Task: estimate the HSE06 hybrid DFT result for CsPOS2 (space group Pnna, orthorhombic).
Answer: theoretical smallest direct band-gap energy Eg,dir 4.69 eV

Task: estimate the HSE06 hybrid DFT result for Sc3Ga5O12 (space group Ia-3d, cubic).
Answer: theoretical smallest direct band-gap energy Eg,dir 5.45 eV

Q: What does HSE06 hybrid DFT give for BaMgH4 (space group Cmcm)?
A: The theoretical smallest direct band-gap energy Eg,dir is 3.60 eV.

Q: What does HSE06 hybrid DFT give for Tl2HgGeTe4 (space group I-42m, tetragonal)?
A: The theoretical smallest direct band-gap energy Eg,dir is 0.69 eV.

Task: estimate the HSE06 hybrid DFT result for X2-Y2SiO5 (space group C2/c, monoclinic).
Answer: theoretical smallest direct band-gap energy Eg,dir 6.51 eV
When it is measured, the optical gap is 6.69 eV (8 K).

Q: What does HSE06 hybrid DFT give for B1 PbSe?
A: The theoretical smallest direct band-gap energy Eg,dir is 0.73 eV.
When PbSe (Fm-3m) is measured, the smallest direct gap is 0.29 eV (rocksalt, 300 K, direct).

Q: What does HSE06 hybrid DFT give for SiPN3 (space group Pmn21, orthorhombic)?
A: The theoretical smallest direct band-gap energy Eg,dir is 5.43 eV.

Task: estimate the HSE06 hybrid DFT result for LiAsTeO6 (space group R3, rhombohedral).
Answer: theoretical smallest direct band-gap energy Eg,dir 3.15 eV and theoretical Eg (with SOC) 3.12 eV